r2SCAN meta-GGA gives Ti3TaCoAl5 in P4mm a lattice constant a of 2.810 Å, a lattice constant c of 19.21 Å, a density of 5.675 g/cm³ and a mean distance to the nearest neighbour of 2.699 Å.
r2SCAN meta-GGA predicts that WPS5 in C2/c has a lattice constant a of 7.577 Å, a lattice constant b of 10.29 Å, a lattice constant c of 8.643 Å, a density of 4.103 g/cm³, a mean distance to the nearest neighbour of 2.138 Å and a β of the conventional cell of 115.7 °.
In the lab, unstrained NbS (NiAs type, P63/mmc) shows a = 3.32, c = 6.46 Å. r2SCAN meta-GGA predicts that NiAs-type NbS ([1-100] axis strained uniaxially by +3%) has a lattice constant a of 3.361 Å, a lattice constant c of 6.590 Å, a density of 6.576 g/cm³, a mean distance to the nearest neighbour of 2.528 Å, a shortest distance from S to its first shell of neighbours of 2.528 Å and a longest distance from S to its first shell of neighbours of 2.536 Å.
r2SCAN meta-GGA gives Pb2GeMgTe4 in Cmmm (at 6 gigapascals) a lattice constant a of 8.590 Å, a lattice constant b of 12.13 Å, a lattice constant c of 4.308 Å, a density of 7.558 g/cm³, a mean distance to the nearest neighbour of 3.020 Å and a shortest distance from Pb to its first shell of neighbours of 3.034 Å.
r2SCAN meta-GGA predicts that YZnSn2 in P4/nmm has a lattice constant a of 4.337 Å, a lattice constant c of 9.893 Å, a density of 6.992 g/cm³ and a mean distance to the nearest neighbour of 2.948 Å.
r2SCAN meta-GGA gives PdTe5 in C2/m (+1% biaxial strain in the (001) plane) a lattice constant a of 8.051 Å, a lattice constant b of 4.146 Å, a lattice constant c of 10.88 Å, a density of 6.816 g/cm³, a mean distance to the nearest neighbour of 2.812 Å and a shortest distance from Te to its first shell of neighbours of 2.695 Å.
When C10H4Cl5NO2S (P-1) is measured, a = 6.65, b = 10.787, c = 10.857 Å (single crystal, 293.5 K, single-crystal X-ray diffraction, on the paper's own axes). r2SCAN+D3(BJ) gives C10H4Cl5NO2S in P-1 ([001] axis strained uniaxially by -3%) a lattice constant a of 6.755 Å, a lattice constant b of 10.66 Å, a lattice constant c of 10.38 Å, a density of 1.831 g/cm³, a mean distance to the nearest neighbour of 1.343 Å and a shortest distance from S to its first shell of neighbours of 1.733 Å.
Experimentally, C20H17N3O3 (P1) has a = 5.707, b = 8.886, c = 9.503 Å (single crystal, 293 K, single-crystal X-ray diffraction, on the paper's own axes). rVV10 predicts that C20H17N3O3 in P1 (at 0.5 gigapascals) has a lattice constant a of 5.370 Å, a lattice constant b of 8.840 Å, a lattice constant c of 9.232 Å, a density of 1.456 g/cm³, a mean distance to the nearest neighbour of 1.146 Å and a shortest distance from H to its first shell of neighbours of 1.063 Å.
HSE06 hybrid DFT gives Mg5Zn2Se3Te4 in R3m a lattice constant a of 4.348 Å, a lattice constant c of 74.72 Å, a density of 4.071 g/cm³ and a mean distance to the nearest neighbour of 2.623 Å.
r2SCAN meta-GGA predicts that Ta7W5 in Cmmm has a lattice constant a of 6.486 Å, a lattice constant b of 19.59 Å, a lattice constant c of 3.228 Å, a density of 17.70 g/cm³ and a mean distance to the nearest neighbour of 2.786 Å.
HSE06+D3 gives CO2 in P42/mnm (initial structure: P42/mnm) (remark: doubtful: two programs disagree under rVV10) a lattice constant a of 4.337 Å.
DFT (PBEsol) predicts that CsCuSe in Cmcm has a lattice constant a of 5.440 Å, a lattice constant b of 15.29 Å, a lattice constant c of 5.109 Å, a density of 4.303 g/cm³ and a mean distance to the nearest neighbour of 2.709 Å.
r2SCAN+D3(BJ) predicts that Sb4SSe3Te2 in R3m has a lattice constant a of 4.090 Å, a lattice constant c of 58.53 Å, a density of 5.941 g/cm³ and a mean distance to the nearest neighbour of 2.862 Å.
DFT (PBEsol) gives Ag4Tl4S6TeSe in P1 ([001] axis strained uniaxially by +2.4%) a lattice constant a of 7.174 Å, a lattice constant b of 7.205 Å, a lattice constant c of 8.622 Å, a density of 6.465 g/cm³, a mean distance to the nearest neighbour of 2.536 Å and a shortest distance from Se to its first shell of neighbours of 2.627 Å.
In experiments on NbB (Cmcm), a = 3.296, b = 8.722, c = 3.165 Å (polycrystal, 295 K, powder X-ray diffraction, on the paper's own axes). In experiments on unstrained NbB (Cmcm), the density is 7.5 g/cm³ (theoretical (X-ray) density). r2SCAN meta-GGA gives CrB-type NbB ([100] axis strained uniaxially by -2%) a lattice constant a of 3.230 Å, a lattice constant b of 8.779 Å, a lattice constant c of 3.183 Å, a density of 7.631 g/cm³, a mean distance to the nearest neighbour of 2.142 Å and a shortest distance from Nb to its first shell of neighbours of 2.393 Å.
When unstrained SnS (Pnma) is measured, the density is 5.08 g/cm³ (288 to 298 K). rev-vdW-DF2 gives SnS in Imm2 ([001] axis strained uniaxially by +2%) a lattice constant a of 4.069 Å, a lattice constant b of 5.806 Å, a lattice constant c of 4.197 Å, a density of 5.051 g/cm³ and a mean transverse strain of -0.599 %.
r2SCAN meta-GGA predicts that CdB2GeO6 in R-3 has a lattice constant a of 4.707 Å, a lattice constant c of 15.24 Å, a density of 5.158 g/cm³ and a mean distance to the nearest neighbour of 1.524 Å.
r2SCAN meta-GGA predicts that Zr4PtCu in I422 has a lattice constant a of 6.681 Å, a lattice constant c of 5.285 Å, a density of 8.779 g/cm³, a mean distance to the nearest neighbour of 2.774 Å, a shortest distance from Cu to its first shell of neighbours of 2.642 Å and a longest distance from Cu to its first shell of neighbours of 2.840 Å.
As measured, unstrained Bi2Te3 (tetradymite, R-3m) has a density of 7.73 g/cm³. HSE06+D3 gives Bi2Te3 in P-3m1 (ε_biax = -1% in the (0001) plane) a lattice constant a of 4.320 Å, a lattice constant c of 10.86 Å, a density of 7.577 g/cm³, a mean distance to the nearest neighbour of 3.073 Å, a shortest distance from Te to its first shell of neighbours of 3.033 Å and a longest distance from Te to its first shell of neighbours of 3.234 Å.
r2SCAN+D3(BJ) gives Mo2Re2S7Se in P3m1 (at 2 gigapascals) a lattice constant a of 3.164 Å, a lattice constant c of 24.05 Å, a density of 6.912 g/cm³, a mean distance to the nearest neighbour of 2.399 Å, a shortest distance from Re to its first shell of neighbours of 2.361 Å and a longest distance from Re to its first shell of neighbours of 2.548 Å.
HSE06+D3 gives Ga6TeSe2S3 in P3m1 ([1-100] axis strained uniaxially by +1%) a lattice constant a of 3.752 Å, a lattice constant c of 24.24 Å, a density of 4.523 g/cm³, a mean distance to the nearest neighbour of 2.419 Å, a shortest distance from Te to its first shell of neighbours of 2.577 Å and a longest distance from Te to its first shell of neighbours of 2.580 Å.
r2SCAN meta-GGA gives In3Al4AsBi6 in R3m ([0001] axis strained uniaxially by +1.6%) a lattice constant a of 4.536 Å, a lattice constant c of 79.45 Å, a density of 6.267 g/cm³, a mean distance to the nearest neighbour of 2.770 Å, a shortest distance from Al to its first shell of neighbours of 2.771 Å and a longest distance from Al to its first shell of neighbours of 2.785 Å.
r2SCAN meta-GGA predicts that ZrNiGe in P4/nmm (at 15 gigapascals) has a lattice constant a of 3.727 Å, a lattice constant c of 6.288 Å, a density of 8.464 g/cm³, a mean distance to the nearest neighbour of 2.491 Å, a shortest distance from Ge to its first shell of neighbours of 2.389 Å and a longest distance from Ge to its first shell of neighbours of 2.728 Å.
In experiments on unstrained Lu2CCl2 (3-layer polytype, R-3m), a = 3.602, c = 27.16 Å (X-ray diffraction). r2SCAN+D3(BJ) predicts that 3R-Lu2CCl2 ([1-100] axis strained uniaxially by +2%) has a lattice constant a of 3.637 Å, a lattice constant c of 26.95 Å, a density of 7.071 g/cm³, a mean distance to the nearest neighbour of 2.542 Å, a shortest distance from C to its first shell of neighbours of 2.439 Å and a longest distance from C to its first shell of neighbours of 2.480 Å.
Experimentally, YGaI (P-3m1) has a = 4.179, c = 11.434 Å (experimental cell quoted from ICSD 417149). r2SCAN+D3(BJ) predicts that YGaI in P-3m1 has a lattice constant a of 4.155 Å, a lattice constant c of 11.47 Å, a density of 5.530 g/cm³ and a mean distance to the nearest neighbour of 2.847 Å.
r2SCAN meta-GGA predicts that TaSiC2 in P3m1 (ε_biax = +0.8% in the (0001) plane) has a lattice constant a of 3.248 Å, a lattice constant c of 27.18 Å, a density of 7.791 g/cm³, a mean distance to the nearest neighbour of 1.966 Å, a shortest distance from Ta to its first shell of neighbours of 2.040 Å and a longest distance from Ta to its first shell of neighbours of 2.210 Å.
In the lab, Ti3Pd5 (tetragonal tP8, P4/mmm) at ambient pressure shows a = 3.263, c = 11.436 Å. r2SCAN meta-GGA gives Ti3Pd5 in P4/mmm (at 5 gigapascals) a lattice constant a of 3.245 Å, a lattice constant c of 11.36 Å, a density of 9.382 g/cm³, a mean distance to the nearest neighbour of 2.639 Å, a shortest distance from Ti to its first shell of neighbours of 2.589 Å and a longest distance from Ti to its first shell of neighbours of 3.245 Å.
As measured, unstrained Rh3Pb2S2 (rhombohedral, R-3m) has a = 5.704 Å and a density of 10.01 g/cm³ (directly measured). r2SCAN meta-GGA gives rhodplumsite (Rh3Pb2S2) (ε_biax = -0.8% in the (0001) plane) a lattice constant a of 5.703 Å, a lattice constant c of 14.05 Å, a density of 9.907 g/cm³, a mean distance to the nearest neighbour of 2.471 Å, a shortest distance from Rh to its first shell of neighbours of 2.317 Å and a longest distance from Rh to its first shell of neighbours of 2.317 Å.
r2SCAN+D3(BJ) predicts that Zr3S3Se2Te in Cm has a lattice constant a of 19.49 Å, a lattice constant b of 3.761 Å, a lattice constant c of 6.247 Å, a density of 4.759 g/cm³, a mean distance to the nearest neighbour of 2.614 Å and a β of the conventional cell of 92.59 °.
r2SCAN meta-GGA predicts that Al5PtNi2 in I4/mmm has a lattice constant a of 3.842 Å, a lattice constant c of 14.37 Å, a density of 7.006 g/cm³ and a mean distance to the nearest neighbour of 2.508 Å.
In the lab, unstrained Zr5Ge3 (Mn5Si3 type, P63/mcm) shows a = 7.99 Å (at 31.2% Ge) and a density of 7.29 g/cm³ (x-ray density). r2SCAN meta-GGA predicts that Zr5Ge3 in P63/mcm (+1% biaxial strain in the (0001) plane) has a lattice constant a of 8.159 Å, a lattice constant c of 5.595 Å, a density of 6.941 g/cm³, a mean distance to the nearest neighbour of 2.783 Å, a shortest distance from Zr to its first shell of neighbours of 2.779 Å and a longest distance from Zr to its first shell of neighbours of 3.609 Å.
Experiment gives Bi2S3 (Pnma) a = 11.316, b = 3.971, c = 11.178 Å (diffraction, on the paper's own axes). Experiment gives Bi2S3 (Pnma) at ambient pressure a density of 7 g/cm³. r2SCAN+D3(BJ) gives bismuthinite (Bi2S3) in Pnma (at 6 GPa) a lattice constant a of 10.79 Å, a lattice constant b of 3.892 Å, a lattice constant c of 10.65 Å, a density of 7.636 g/cm³, a mean distance to the nearest neighbour of 2.669 Å and a shortest distance from S to its first shell of neighbours of 2.639 Å.